DFT results

formula & space group & theory & volume [Å³ per atom] & experiment \\
\hline
trigonal Cr2Nb2C3Si & P3m1 & LDA & 10.6 & - \\
zinc-blende InAs & F-43m & GFN1-xTB (tight binding) & 28.2 & volume = 27.79 Å³/atom (diffraction) \\